With evGW0@r²SCAN, we obtain for cotunnite HfO2 (Pnma) a calculated smallest direct gap of 4.976 eV. Experimentally, HfO2 (monoclinic, P21/c) has a smallest direct gap of 5.61 eV (powder, 300 K, diffuse reflectance). Calculations on ordered Mg₀.₅Zn₀.₅O (R3̄m, No. 166) (+1.6% uniaxial deformation along [0001], cell otherwise fixed) with LDA yield an energy relative to the unstrained cell of 2.599 meV/atom and a uniaxial stress, positive in tension of 5.597 GPa. With LDA, we obtain for wurtzite CdSe (P63mc) a volume of 27.2 Å³/atom. In experiments on it, the volume is 28.05 Å³/atom (diffraction). With HSE06, we obtain for YBiV2O8 (I-4m2) (remark: without LO-TO splitting) a highest zone-center phonon frequency of 920 cm-1. Calculations on SnZn₃Se₂Te₂ (Amm2, No. 38) with r²SCAN yield a static dielectric constant of 16.7. With GGA-PBEsol, we obtain for RbZnP (P63/mmc) a bulk modulus of 40 GPa. Calculations on CsLaSeTe (R3m, No. 160) with mBJ yield a calculated band gap of 2.40 eV. With HSE06, we obtain for CaNiLiGa (R3m, No. 160) (fixed SrNiLiGa cell) a calculated band gap of 0.00 eV. Calculations on WReS₃Se (P3m1, No. 156) with vdW-DF3-opt1 yield a volume of 18.1 Å³/atom. Calculations on YHfIn₂ (P4/mmm, No. 123) with r²SCAN yield a formation energy of -0.31 eV/atom. With r²SCAN, we obtain for In2Au4SbBi (Fmmm) a volume of 23.7 Å³/atom. Calculations on L10 VPt (under uniaxial strain of -1% in the [001] direction) with optB88-vdW yield a density of states within about 0.2 eV of the Fermi level of 0.745 states/eV per atom, a mean Fermi velocity of 4.316 10⁵ m/s, an energy relative to the unstrained cell of 1.640 meV/atom and a uniaxial stress, positive in tension of -3.370 GPa. Calculations on Mg2EuAs2 (P-3m1) (-1% biaxial strain in the (0001) plane) with LDA yield a net magnetic moment of 1.39 μB/atom. With LDA, we obtain for ZnTe (P6422) (+2.4% biaxial strain in the (11-20) plane) a lowest optical phonon at the zone centre (negative if imaginary) of 47.35 cm⁻¹. Calculations on Be₅Sc (P6/mmm, No. 191) with GGA-PBEsol yield a volume of 10.2 Å³/atom. With rev-vdW-DF2, we obtain for InTe (R3m) (-3% biaxial strain in the (0001) plane) (remark: without LO-TO splitting) a highest zone-center phonon frequency of 204 cm-1. With LDA, we obtain for Ca₁₀CuAg (I4/mmm, No. 139) (+2.4% isotropic strain within the (110) plane) a density of states within about 0.4 eV of the Fermi level of 1.059 states/eV per atom, an energy relative to the unstrained cell of 6.289 meV/atom and a mean in-plane stress, positive in tension of 1.129 GPa. With r²SCAN, we obtain for hexagonal Mn₃Ge (P6₃/mmc, No. 194) (+2.4% equibiaxial strain in (112̄0), other strain components zero) a density of states within about 0.2 eV of the Fermi level of 0.778 states/eV per atom, a spin polarisation near the Fermi level of -42.43 %, a largest spin moment on one atom of 3.733 μB, an energy relative to the unstrained cell of 7.354 meV/atom and a mean in-plane stress, positive in tension of 3.290 GPa. Experiment gives unstrained Mn3Ge (hexagonal, breathing kagome, P63/mmc) an ordered moment of 2.2 μB (for Mn, 10 K, polarized neutron diffraction). With r²SCAN-L, we obtain for 2H-SiC (P63mc) (+2.4% biaxial strain in the (11-20) plane, other dimensions held) an energy relative to the unstrained cell of 20.11 meV/atom and a mean in-plane stress, positive in tension of 12.72 GPa. Calculations on In₂CS (P4̄m2, No. 115) with GGA-PBEsol yield a hole mass (harmonic mean over directions) of 0.138 m_e, a shear modulus (Hill average) of 37.01 GPa, a Young's modulus (Hill average) of 97.04 GPa, an elastic constant C11 of 157.7 GPa and an elastic constant C12 of 31.45 GPa. Calculations on B2 CoFe (Pm3̄m, No. 221) (-3% equibiaxial strain in (111), other strain components zero) with LAK yield a net magnetic moment of 2.38 μB/atom. Experiment gives unstrained CoFe (ordered CsCl type, Pm-3m) a saturation moment per atom of 2.5 μB (298 K, atomically ordered, approximate value). With r²SCAN0, we obtain for CaCoOS (Cmc2₁, No. 36) a net magnetic moment of 0.00 μB/atom. With r²SCAN+SOC, we obtain for ordered In₀.₄Al₀.₆As₀.₂P₀.₈ (R3m, No. 160) a volume of 23.0 Å³/atom. Calculations on La₂AlTe (P4/mmm, No. 123) with GGA-PBEsol yield a volume of 32.0 Å³/atom.